With r2SCAN+U+rVV10, we obtain for the (10-1) surface of Ni5O6 (C2/m) an E_vac − E_VBM of 5.59 eV. With r2SCAN, we obtain for the (101) surface of Ta6Cr3Co3C2 (Imm2) (remark: on the TaCo side of (101), with the saddle 0.69 eV below the gas) a kinetic barrier to dissociative adsorption of NH3 gas with the r2SCAN meta-GGA of 0.00 eV. With r2SCAN, we obtain for ReTiW2 (F-43m, no. 216) a rigidity modulus of 122 GPa and a Young's modulus of elasticity of 320 GPa. Calculations on Rb4CuSi2O7 (P-1) with r2SCAN yield a cell volume per atom of 18.5 A^3/atom. With r2SCAN, we obtain for the (331) surface of Co2MnGe (Fm-3m) an E_vac − EF of 4.28 eV. With r2SCAN, we obtain for Pd3Cd (I4/mmm) a bulk modulus B0 of 153 GPa. With r2SCAN, we obtain for C15 Fe2Lu an E_form of -0.06 eV atom⁻¹. Calculations on MoWZr (Imma, no. 74) with r2SCAN yield a cell volume per atom of 18.4 A^3/atom. With r2SCANh, we obtain for HgCdTe2 (P-4m2) a calculated energy gap of 0.75 eV. Calculations on Ag2In2S3Se (C2, no. 5) with r2SCAN+rVV10 yield a magnetic moment of 0.00 μB/atom. Calculations on Hf4CN3 (R-3m) with r2SCAN+rVV10 yield a magnetic moment of 0.00 μB/atom. With r2SCAN+U, we obtain for La4Co3FeO12 (P-1) a rigidity modulus of 78 GPa and a Young's modulus of elasticity of 202 GPa. Calculations on the (110) facet of OsSi (Pm-3m, no. 221) with r2SCAN yield an E_vac − EF of 5.11 eV. With r2SCAN+rVV10, we obtain for BaS4SnZn (Fdd2, no. 43) a bulk modulus B0 of 38 GPa. With the study of doping limits (r2SCAN, against HSE06's band edges), we obtain for orthorhombic ZnSiN2 (Pna21) an n-type doping limit below the conduction band minimum of 0.75 eV, a p-type doping limit above the VBM of 1.45 eV and a larger of the n-type and p-type doping limits of 1.45 eV. Calculations on the (111) facet of double perovskite Ba2NaO6Re with DD-RSH-CAM, as a correction to r2SCAN+rVV10 (remark: about 1.9 eV more on a face of like energy) yield a DD-RSH-CAM ionization potential of 5.43 eV and a depth of the DD-RSH-CAM conduction band minimum below the vacuum level of 0.97 eV. With r2SCAN+U, we obtain for suzukiite (BaO7Si2V) a calculated minimum vertical gap between the valence and conduction bands of 2.81 eV. Calculations on Ba7Ca(O2)8 (Cm) with PBEsol yield an E_form of -1.97 eV atom⁻¹. Calculations on InSb2Se (P4/mmm, no. 123) with PBEsol yield a magnetic moment of 0.00 μB/atom. Calculations on Ag2GeS3 (P212121, no. 19) with HSE06 yield a calculated minimum vertical gap between the valence and conduction bands of 2.17 eV and a calculated fundamental gap including spin–orbit effects of 2.03 eV. Experimentally, Ag2GeS3 (Cmc21) has a smallest direct gap of 2.13 eV (powder, UV-vis diffuse reflectance) and a band gap of 1.98 eV (optical absorption edge). With r2SCAN, we obtain for the (10-1) facet of AsLaO3 (P21/m, no. 11) a surface energy of 0.51 J/m². Calculations on BaCaIn4Se8 (Fddd, no. 70) with HSE06 yield a calculated energy gap of 2.55 eV. With r2SCAN, against HSE06's band edges, we obtain for interstitial copper (Cu_i) in X2-O5Sc2Si an EC − ED of 1.27 eV, a depth ΔE of the deepest defect level from the closer of Ec and Ev of 1.97 eV and an acceptor level above the VBM of 5.16 eV. With r2SCAN+rVV10, we obtain for ordoñezite (O6Sb2Zn) an E_form of -1.67 eV atom⁻¹. With r2SCAN, we obtain for the (11-23) surface of delafossite CuRhO2 (R-3m) a surface energy of 1.61 J/m². With r2SCAN, we obtain for Ga7HoNi5 (Imm2, no. 44) (remark: 4f moments left out) a magnetic moment of 0.00 μB/atom. With G0W0@r2SCAN, we obtain for Br3CaIn (Cmcm, no. 63) (gap: G0W0) a calculated G0W0 direct quasiparticle gap of 5.23 eV. Calculations on the (100) surface of CaF2 (Pnma) with r2SCAN yield a surface energy of 0.74 J/m². Experiment gives CaF2 (Fm-3m) a surface energy of 0.45 J/m² (298 K). Calculations on LuO4P (I41/a, no. 88) with HSE06 yield a cell volume per atom of 10.5 A^3/atom. Experiment gives LuO4P (I41/amd) a volume of 11.44 Å³/atom (298 K, diffraction). With r2SCAN+rVV10, we obtain for BaO6Sb2 (P-31m, no. 162) an E_form of -2.13 eV atom⁻¹. Calculations on the (20-21) facet of Cr3SiTi2 (P63/mmc, no. 194) (without spin polarization) with r2SCAN yield a surface energy of 2.85 J/m². With r2SCAN, we obtain for Mn (Im-3m, no. 229) a ρ_calc of 6.11 g/cm3, a decomposition energy ΔEd (compound minus competing phases) of 0 meV atom⁻¹, a cohesive energy Ec of 3.23 eV atom⁻¹ and a density of states at the Fermi level of 0.71 per eV per atom. Experimentally, it has a density of 6.3 g/cm³ (δ (bcc), high-temperature phase, listed under 20 C). Experimentally, Mn (I-43m) has a cohesive energy of 285 kJ/mol, or 2.95 eV per atom (heat of atomization).